Computed values

| compound | space group | case | method | remark | mean atomic volume [Å³ per atom] | lab value |
|---|---|---|---|---|---|---|
| Ag1 Cr1 S1 Se1 | R3m, No. 160 | under 6 GPa | MACE-MPA-0 (machine-learned potential) | - | 19 | - |
| Ge5Si3C4 | Pm | - | PET-OMat-S (machine-learned potential) | - | 15 | - |
| N3 Nb1 Zr2 | P-3m1, No. 164 | - | SevenNet-0 (machine-learned potential) | - | 12 | - |
| O6 Sr2 Ti1 Zr1 | P4/mmm, No. 123 | - | MACE-MPA-0 (machine-learned potential) | - | 14 | - |
| MnCoNi2 | Pmmm | -4.5% uniaxial strain along [001] | MEAM (force field) | - | 11 | - |
| Hf1 Si6 Ti5 | Pmmm, No. 47 | - | PET-MAD-S 1.6 (machine-learned potential) | - | 15 | - |
| Bi1 In2 P1 | R3m, No. 160 | - | DFT (PBEsol) | - | 31 | - |
| Cr1 Mo7 N8 | Cm, No. 8 | - | PET-OMat-S (machine-learned potential) | - | 10 | - |
| Al1 In1 N6 Sc2 Y2 | P2/m, No. 10 | biaxially strained by -1.5% in the (001) plane | r2SCAN meta-GGA | - | 12 | - |
| Gd2 Ir12 Sb7 | P-6, No. 174 | - | PBE+U | - | 19 | - |
| NaCl-type hafnium monocarbide | - | biaxially strained by +0.5% in the (001) plane | DFT (PBE) | - | 13 | - |
| tungsten diphosphide (WP2) | C2/m, No. 12 | uniaxial [001] strain of +1.2% | DFT-LDA | - | 14 | unstrained WP2 (C2/m): volume = 14.60 Å³/atom (diffraction) |
| Al1 N3 Sc2 | C2/m, No. 12 | uniaxial [100] strain of -1.5% | DFT (PBEsol) | - | 10 | - |
| Al1 Ga3 N4 | Pm, No. 6 | under 10 GPa | DFT (PBEsol) | - | 11 | - |
| antifluorite potassium hexabromorhenate(IV) | - | biaxially strained by -1% in the (111) plane | MACE-MPA-0 (machine-learned potential) | not the ground state | 34 | unstrained K2ReBr6 (Fm-3m): volume = 31.65 Å³/atom (diffraction) |
| Ca1 O6 Sr1 Ti2 | Cmcm, No. 63 | biaxially strained by -1% in the (001) plane | CHGNet 0.3.0+D3(BJ) (machine-learned potential) | - | 11 | - |